{"formula": "Pb2La4Cl3", "sg": "P-3m1", "xc": "DFT (r2SCAN)", "clean-limit coherence length (r2SCAN) [nm]": 1012, "defect-free London length λL with the r2SCAN functional [nm]": 131, "r2SCAN-calculated λ × mean-squared phonon energy [meV²]": 56, "logarithmic average phonon frequency ω_log in r2SCAN [meV]": 9.4}
{"formula": "GeO2", "sg": "Fdd2", "xc": "AMSET (on r2SCAN's bands)", "photodiode electron mobility μn [cm2/V·s]": 56.6, "μp in the photodiode [cm2/V·s]": 1.2}
{"formula": "ZnSnSbP", "sg": "Cc, no. 9", "xc": "DFT (r2SCAN)", "bulk elastic modulus [GPa]": 59}
{"formula": "Sr4Hg3Tl", "sg": "I4/mmm, no. 139", "xc": "DFT (r2SCAN)", "net transport spin polarization along the majority-spin direction [%]": 0.00, "lowest Drude plasma frequency in any crystal direction [eV]": 4.16, "intraband plasma frequency maximised over crystal directions [eV]": 4.30, "ρλ [10⁻¹⁶ Ω m²]": 18.6, "ρλ along the best axis [10⁻¹⁶ Ω m²]": 17.4, "resistivity times electron mean free path along the axis where the product is largest [10⁻¹⁶ Ω m²]": 21.5}
{"formula": "WCo3", "sg": "P-6m2, no. 187", "xc": "DFT (r2SCAN)", "volume [Å3/atom]": 12.3, "lab value": "WCo3 (P63/mmc): volume = 11.69 Å³/atom (diffraction)"}
{"formula": "Ba2IrGa", "sg": "R3m", "xc": "rev-vdW-DF2", "enthalpy of formation [eV per atom]": -0.41}
{"formula": "Sc3HfN4", "sg": "Cmmm", "xc": "DFT (r2SCAN)", "net transport spin polarization along the majority-spin direction [%]": 0.00, "lowest Drude plasma frequency in any crystal direction [eV]": 5.02, "intraband plasma frequency maximised over crystal directions [eV]": 5.23, "ρλ [10⁻¹⁶ Ω m²]": 16.4, "ρλ along the best axis [10⁻¹⁶ Ω m²]": 16.0, "resistivity times electron mean free path along the axis where the product is largest [10⁻¹⁶ Ω m²]": 17.3}
{"formula": "SmNi4As2", "sg": "P42/mnm, no. 136", "case": "(2 0 1) surface, nonmagnetic calculation", "xc": "DFT (r2SCAN)", "surface formation energy [J m⁻²]": 1.41}